First-principles data

Calculations on hexagonal Tm2Fe12P7 (space group P-6) with PBE yield a formation energy of -0.74 eV/atom.
With PBEsol, we obtain for NaLiCo2O4 (space group Pmm2) a formation energy of -1.36 eV/atom.
Calculations on trigonal Ru3CoAl6 (space group P3m1) with r2SCAN (remark: doubtful: it includes the strain energy of another functional's geometry) yield a formation energy of -0.45 eV/atom.
Calculations on orthorhombic In2B3As5 (space group Imm2) with r²SCAN+rVV10 (remark: doubtful: it includes the strain energy of another functional's geometry) yield a formation energy of 0.06 eV/atom.
With PET-MAD-S 1.6 (machine-learned potential), we obtain for ThRu3Si2 (space group P6/mmm) a formation energy of -0.76 eV/atom.
With SevenNet-l3i5 (machine-learned potential), we obtain for orthorhombic MnCu7As4 (space group Amm2) a formation energy of 0.00 eV/atom.
With SevenNet-0 (machine-learned potential), we obtain for trigonal Hf2N2Se (space group P-3m1) a formation energy of -1.71 eV/atom.
Calculations on hexagonal ScTaN2 (space group P6_3/mmc) with PBEsol yield a formation energy of -1.87 eV/atom.
With PBEsol, we obtain for orthorhombic HfZrSi2O8 (space group Pmmm) a formation energy of -2.90 eV/atom.
With SevenNet-0 (machine-learned potential), we obtain for trigonal Mo4AlCP2 (space group P-3m1) a formation energy of -0.38 eV/atom.
Calculations on ZnSnO2 (space group P4mm) with vdW-DF-cx yield a formation energy of -1.25 eV/atom.
Calculations on tetragonal Bi2LuAlO6 (space group P4/mmm) with WC (remark: doubtful: it includes the strain energy of another functional's geometry) yield a formation energy of -2.09 eV/atom.
With PBEsol, we obtain for orthorhombic SnHf2SiO8 (space group Pmmn) a formation energy of -2.87 eV/atom.
With rev-vdW-DF2, we obtain for Mg2Mn2SSeTe2 (space group P4mm) (remark: not the ground state) a formation energy of -0.60 eV/atom.
Calculations on β-Si3N4 (space group P63/m) with LDA yield a formation energy of -1.49 eV/atom. In the lab, it shows a formation enthalpy of -828 kJ/mol (powder, 298.15 K, fluorine combustion calorimetry).
With PBE+U, we obtain for rhombohedral Cr6WO12 (space group R-3) a formation energy of -1.91 eV/atom.
With PBEsol, we obtain for Cd2SnO4 (space group Fd-3m) (remark: doubtful: it includes the strain energy of another functional's geometry) a formation energy of -1.28 eV/atom.
Calculations on orthorhombic RbBF4 (space group Cmcm) with PBE (remark: doubtful: it includes the strain energy of another functional's geometry) yield a formation energy of -2.98 eV/atom. Experimentally, RbBF4 (Pnma) has a formation enthalpy of -1880 kJ/mol.
Calculations on monoclinic Cs2Ge2Br3I3 (space group Cm) with PBEsol yield a formation energy of -1.16 eV/atom.
With revTPSS, we obtain for rhombohedral CdZn3O4 (space group R3m) (remark: doubtful: it includes the strain energy of another functional's geometry) a formation energy of -1.21 eV/atom.
With AM05, we obtain for TiZr2N3 (space group P-3m1) (remark: doubtful: it includes the strain energy of another functional's geometry) a formation energy of -1.80 eV/atom.
Calculations on cubic ZnCo2Te4 (space group Fd-3m) with PBE (remark: doubtful) yield a formation energy of -0.19 eV/atom.
With PBEsol, we obtain for cubic perovskite SnTiO3 a formation energy of -2.30 eV/atom.
Calculations on Zr3Se5Te (space group P3m1) with r²SCAN+rVV10 (remark: doubtful: it includes the strain energy of another functional's geometry) yield a formation energy of -1.48 eV/atom.